Computed values

Formula & Symmetry & System & measured & Method & Remark & Result \\
\hline
Al15 O48 V1 Y16 & P-1, No. 2 & - & - & r2SCAN0 & - & formation energy -3.70 eV atom⁻¹ \\
Ag1 Ni1 O6 Pd2 & Cmmm, No. 65 & neutral oxygen vacancy, μ_O at the O-rich limit & - & r2SCAN meta-GGA & - & defect formation energy 1.63 eV \\
C15b Laves phase CaMgNi₄ & - & double counting: fixed, kelvin: 600 & - & r2SCAN+DMFT at 600 K with a fixed double counting, paramagnetic & - & DMFT spectral gap in the paramagnetic state 0.0 eV; effective mass enhancement from dynamical mean-field theory 1.47; coefficient of the T-linear electronic heat capacity per formula unit in DMFT 23.0 mJ/(mol K²); largest long-lived local moment of the paramagnet along a single axis from dynamical mean-field theory 0.12 μ_B; maximum instantaneous local moment along a single axis (DMFT) 0.94 μ_B \\
Hf5 Zn3 & P4/mmm, No. 123 & - & - & r2SCAN+rVV10 & - & formation energy -0.21 eV atom⁻¹ \\
(2-1-12)-oriented C1 Hf6 N1 surface & P-31c, No. 163 & - & - & r2SCAN meta-GGA & - & adsorption energy of the undissociated H₂ molecule with the r²SCAN meta-GGA -0.28 eV \\
thortveitite-type Cd₂V₂O₇ & - & - & - & derived from HSE06, and from the study of self-trapping (r2SCAN, with the carrier's self-interaction removed), with any spin-orbit correction & - & calculated band gap (including any spin-orbit correction) minus the self-trapped hole level depth 2.65 eV \\
Hg4 Mg1 S5 & I-4m2, No. 119 & phosphorus at an interstitial site & - & a hydrogen-like model (on r2SCAN+rVV10's band mass) & a hydrogen-like estimate & donor ionisation energy (EC − ED) 0.01 eV \\
P3 Pd4 Y2 & I-4m2, No. 119 & - & - & r2SCAN meta-GGA & - & formation energy -1.12 eV atom⁻¹ \\
Ag1 Nb1 O3 & R3c, No. 161 & - & Ag1 Nb1 O3 (Pbcm): band gap = 2.8 eV (polycrystal, UV-vis absorption); Ag1 Nb1 O3 (perovskite type): density = 6.782 g/cm³ (X-ray cell volume); Ag1 Nb1 O3 (phase not stated): band gap = 2.8 eV (approximate) & HSE06 hybrid DFT & - & calculated Eg^dir 3.77 eV; calculated electronic band gap Eg with SOC included 3.62 eV; theoretical density 6.72 g/cm³; decomposition energy (negative if stable) 42 meV atom⁻¹ \\
beta-Sr₂CrO₄ & Pna2₁, No. 33 & - & - & r2SCAN+U & - & formation energy -2.80 eV atom⁻¹ \\
α-PbO & P4/nmm & - & density = 9.43 g/cm³ (tetragonal, phase obtained by shock compression) & optB86b-vdW & - & theoretical density 9.11 g/cm³; decomposition energy (negative if stable) -191 meV atom⁻¹ \\
Cr2 Si1 V1 & P4₂/mmc, No. 131 & - & - & r2SCAN meta-GGA & - & shear modulus μ 160 GPa; E 395 GPa \\
Ga3 In1 Nb12 O36 & Cm, No. 8 & - & - & r2SCANh & - & volume 12.2 Å3/atom \\
Co1 N16 Pt7 & R-3, No. 148 & - & - & r2SCANh & - & theoretical density 12.61 g/cm³; decomposition energy (negative if stable) 429 meV atom⁻¹ \\
(130)-oriented La2 O5 Sr2 surface & Cmcm, No. 63 & - & - & r2SCAN meta-GGA & - & ionization energy 3.61 eV \\
Ca3Bi2Ge3O12 & Ia-3d & - & - & HSE06 hybrid DFT & - & calculated Eg^dir 4.06 eV; calculated electronic band gap Eg with SOC included 3.59 eV; theoretical density 5.74 g/cm³; decomposition energy (negative if stable) 50 meV atom⁻¹ \\
γ-Ca₂GeO₄ & - & - & - & r2SCAN, without spin-orbit coupling, over all directions & - & effective mass of electrons 0.48 m₀ \\
ZrTi2C3 & P-3m1 & - & - & r2SCAN meta-GGA & - & volume 11.1 Å3/atom \\
Co3 Ge1 Ni8 O32 P8 & P1, No. 1 & element: Ni & - & PBEsol+U+V & - & average Hubbard interaction ⟨U⟩ by the linear-response (LR) method 7.84 eV; mean linear-response V (metal–ligand) 0.83 eV; d-projected weight at the valence-band maximum (VBM) within PBEsol+U+V 2 % \\
Li2SrTa2O7 & Cmcm & - & optical gap = 3.9 eV (roughly, at an unstated temperature, by diffuse reflectance, on a powder) & QSGW with the vertex & - & QP energy gap at the vertex-corrected QSGW level 5.38 eV; minimum direct band gap from QSGW with vertex corrections 5.38 eV \\
Ge1 Mg12 Se24 Zn11 & Pm, No. 6 & - & - & HSEsol & - & magnetic moment per atom 0.00 μ_B/atom \\
In2 K2 Sb3 & P2₁/c, No. 14 & - & - & r2SCAN+rVV10 & - & formation energy -0.48 eV atom⁻¹ \\
(116)-oriented Cd1 Hg4 Se4 Te1 surface & I-4m2, No. 119 & - & - & r2SCAN+rVV10 & - & surface energy per unit area 0.34 J m⁻² \\
BaAg3Te3 & P63/m & - & - & r2SCAN+rVV10 & - & volume 32.5 Å3/atom \\